According to r2SCAN meta-GGA, trigonal Mn4Sb2AsP (space group P-3m1) has a ρ of 6.602 g/cm3, an average nearest-neighbour interatomic distance of 2.584 Å, a lattice parameter along the a axis of 3.971 Å, a unit-cell edge length c of 10.48 Å and a mean first-shell distance at the Mn site of 2.607 Å.

According to PET-OMat-S (machine-learned potential), trigonal Al2InScN4 (space group P3m1) has a lowest zone-center optical phonon frequency (negative if imaginary) of 89.34 cm^-1.

According to HSE06 hybrid DFT, rhombohedral BAl4P4As (space group R3m) has a ΔHf of -0.5 eV/atom.

At the DFT-LDA level, cubic PbPtTi (space group F-43m) (cell parameters taken from HfPtPb) shows a bulk modulus of 104 GPa.

At the r2SCAN meta-GGA level, tetragonal HfCdCu2Se4 (space group I-42m) (-0.5% uniaxial deformation along [001]) shows a theoretical bandgap of 1.2 eV.

According to r2SCAN meta-GGA, a nanosheet of GaB3N2P2 (-1% in-plane uniaxial strain perpendicular to the shortest lattice vector) has an energy relative to the unstrained structure of 1.392 meV/atom and a σ2D (uniaxial, tensile positive) of -2.110 N/m.

At the HSE06 hybrid DFT level, rhombohedral ordered CdSe0.125Te0.875 (space group R3m) (remark: doubtful: it includes the strain energy of another functional's geometry) shows a ΔHf of -0.6 eV/atom.

At the rev-vdW-DF2 level, trigonal VZrHfS6 (space group P3m1) (+4.5% [11-20]/[1-100] shear strain) (remark: doubtful: the cells may differ in a second way, such as a distortion that only some of them made, so their differences needn't come from the stated change) shows a shortest S nearest-neighbour distance of 2.319 Å.

Experiment gives Xe (P63/mmc) a = 4.34 Å (film, 26 K). Experiment gives unstrained Xe (fcc, Fm-3m) a density of 3.78 g/cm³. At the HSE06+D3 level, hexagonal xenon (Xe) (space group P6_3/mmc) (biaxially strained by -1.2% in the (0001) plane) shows a lattice parameter along the a axis of 4.621 Å, a unit-cell edge length c of 7.672 Å, a ρ of 3.073 g/cm3, an average nearest-neighbour interatomic distance of 4.621 Å, a shortest Xe nearest-neighbour distance of 4.621 Å and a d_max from Xe to its first coordination shell of 4.672 Å.

At the SevenNet-0 (machine-learned potential) level, Al2GeSe (space group I-42d) shows a ΔHf of -0.4 eV/atom.

According to HSE12, tetragonal CuNb3 (space group P4/nmm) has a theoretical bandgap of 0.0 eV.

At the r2SCAN meta-GGA level, rhombohedral SbS2H (space group R3m) (remark: doubtful: it includes the strain energy of another functional's geometry) shows a ΔHf of 0.5 eV/atom.

According to HSE06 hybrid DFT, Zr2C (space group P-3m1) has a ΔHf of -0.7 eV/atom.

At the rMS-RPBEl level, trigonal Ni4Co3RuGe4 (space group P3m1) shows a magnetic moment per atom of 0.3 μ_B/atom.

According to SevenNet-l3i5 (machine-learned potential), hexagonal In3Pd2Gd (space group P6/mmm) has a lowest zone-center optical phonon frequency (negative if imaginary) of -58.09 cm^-1.

In the lab, TaP (I41md) shows a band gap of 0 eV (metallic, no gap). At the SCAN+rVV10 level, tetragonal tantalum phosphide (TaP) (space group I4_1md) shows a theoretical bandgap of 0.0 eV.

At the r2SCAN meta-GGA level, rhombohedral CuAgCl6 (space group R-3) (1.5 GPa) shows a lattice parameter along the a axis of 6.002 Å, a unit-cell edge length c of 16.30 Å, a ρ of 3.763 g/cm3, an average nearest-neighbour interatomic distance of 2.334 Å, a shortest Cl nearest-neighbour distance of 2.317 Å and a d_max from Cl to its first coordination shell of 2.457 Å.

At the PET-MAD-S 1.6+D3(BJ) (machine-learned potential) level, orthorhombic SiCl2F3I (space group Cmce) (0.5 GPa) (remark: without LO-TO splitting) shows a highest Γ-point phonon frequency of 1018 cm^-1.

At the PET-OMat-S (machine-learned potential) level, orthorhombic Ni5Mn3 (space group Cmmm) shows a bulk modulus of 163 GPa.

According to WC, tetragonal Pd9Mn2Zr (space group P4/mmm) (+2.4% uniaxial deformation along [100]) has a mean density of states in a window of roughly ±0.4 eV centred on EF of 0.735 states/eV per atom, a spin polarisation in the vicinity of the Fermi level of 9.85 % and a largest single-site spin moment (m_max) of 3.841 μ_B.

According to PET-OMAD-S (machine-learned potential), triclinic HgSn2Pb2Te5 (space group P1) (remark: without LO-TO splitting) has a highest Γ-point phonon frequency of 110 cm^-1.

At the PBEsol+DMFT level, rhombohedral SnIn2MnO6 (space group R3) (biaxially strained by -1.5% in the (10-10) plane) shows a maximum PM-phase persistent d-shell moment of 4.842 μ_B and a maximum instantaneous local moment of a d shell of 4.857 μ_B.

According to HSE06 hybrid DFT, hexagonal BiInPdNi3 (space group P-6m2) has a lowest zone-center optical phonon frequency (negative if imaginary) of -31.91 cm^-1.

According to PET-OMat-S (machine-learned potential), tetragonal Ga2CuLiTe4 (space group I-42m) has a bulk modulus of 37 GPa.

According to PBEsol+D3(BJ), InGa7Se7S (space group P3m1) has a me* of 0.12 m₀.

At the HSE06 hybrid DFT level, rhombohedral WSc6O12 (space group R-3) (biaxially strained by +2.4% in the (0001) plane) (remark: doubtful: two programs disagree under PBEsol) shows an energy relative to the unstrained structure of 11.84 meV/atom.

According to DFT (PBEsol), trigonal PtRh2Mg6 (space group P-3m1) (biaxially strained by +1% in the (0001) plane) has a reflectance R at λ = 589 nm of 54.01 %, an index of refraction at 589 nm of 2.438, an extinction coefficient k at 589 nm of 3.063, an index of refraction at 193 nm of 0.940 and an extinction coefficient k at 193 nm of 1.529.

According to HSE06 hybrid DFT, Fe3SnCd2 (space group P4/mmm) (on the lattice of Fe3GaCd2) has a mean density of states in a window of roughly ±0.2 eV centred on EF of 0.287 states/eV per atom, a spin polarisation in the vicinity of the Fermi level of -36.68 % and a largest single-site spin moment (m_max) of 3.201 μ_B.

According to DFT (PBEsol), Sc2SbSe (space group R-3m) has a lowest zone-center optical phonon frequency (negative if imaginary) of 143.5 cm^-1.

At the rev-vdW-DF2 level, cubic IrAuY2 (space group Fm-3m) shows a mean density of states in a window of roughly ±0.2 eV centred on EF of 0.536 states/eV per atom and an average Fermi velocity of 6.553 10⁵ m/s.

At the DFT-LDA level, orthorhombic PtCoMnTi (space group Pmmm) (remark: doubtful) shows an average volume per atom of 12 Å³ per atom.

At the mBEEF level, orthorhombic Ag2RaSiSe4 (space group I222) shows a direction-averaged hole mass mh (harmonic mean) of 0.405 m₀.